DFT results

[PBE] Mn3IrO [P-4m2]: formation energy = -0.48 eV/atom
[HSE06@PBE] ZrSn2SiO8 [C2/m]: theoretical smallest direct gap = 3.922 eV
[LDA+U] SrCu2O3 [Cmmm], biaxial ε_∥ = -3%, (001) plane: density of states within about 0.2 eV of the Fermi level = 0.295 states/eV per atom
[PET-OMat-S (machine-learned potential)] Sn3GeO8 [C2/m], -2.4% uniaxial deformation along [010]: volume = 11.8 Å³/atom
[SevenNet-0 (machine-learned potential)] AlNbO4 [Pbcn]: bulk modulus = 224 GPa
[r²SCAN] GeBi2Te4, 2D sheet, both in-plane lattice constants changed by +1% (remark: doubtful): ionization potential = 4.84 eV
[PBEsol] TiIr3O8 [C2/m], +2.4% uniaxial deformation along [010]: density of states within about 0.4 eV of the Fermi level = 0.416 states/eV per atom, energy relative to the unstrained cell = 6.615 meV/atom, uniaxial stress, positive in tension = 8.645 GPa
[MACE-MPA-0 (machine-learned potential)] Al3PAsSb [P3m1], lattice parameters set to Ga3PAsSb values: elastic constant C44 = 28.15 GPa, Poisson's ratio (Hill average) = 0.295, longitudinal speed of sound in a polycrystal = 5.532 km/s, transverse speed of sound in a polycrystal = 2.982 km/s, elastic Debye temperature = 340.4 K
[PBE+D3(BJ)] In3GaTeSe3 [P3m1], pressurized to 1 GPa: change in volume = -3.391 %
[PBEsol] Zn2PbGeO6 [R3]: density = 7.665 g/cm³, mean distance to the nearest neighbour = 1.959 Å, lattice constant a = 5.239 Å, lattice constant c = 13.85 Å, mean distance from the Pb site to its 6 nearest neighbours = 2.201 Å
[PBEsol] MoReSe4, sheet, +0.8% uniaxial strain in its plane, at right angles to a shortest lattice vector: density of states within about 0.2 eV of the Fermi level = 0.472 states/eV per atom
[optB88-vdW] Sc3GaO6 [R3]: theoretical smallest direct gap = 4.511 eV
[PBEsol] beta-tin Ge [I41/amd]: density of states within about 0.2 eV of the Fermi level = 0.393 states/eV per atom, mean Fermi velocity = 13.64 10⁵ m/s, energy relative to the diamond structure = 149.9 meV/atom
[PBEsol] α-AlF3 [R-3c]: bulk modulus = 38 GPa [experiment: bulk modulus 53.06 GPa (powder, 295 K, diamond-anvil X-ray diffraction)]
[LDA] ScCu2InO4 [C2/m]: bulk modulus = 150 GPa
[LDA (VWN)] SrHfO3 [R3m], lattice parameters set to SrTiO3 values: hole mass (harmonic mean over directions) = 0.736 m_e